According to r²SCAN, potassium sulfocyanate (Cm) has an average volume per atom of 25 Å³ per atom. When KSCN (Pbcm) is measured, the volume is 20.93 Å³/atom (diffraction). At the r²SCAN level, NiTi2S4 (C2/m) shows a heat of formation of -1.3 eV atom⁻¹.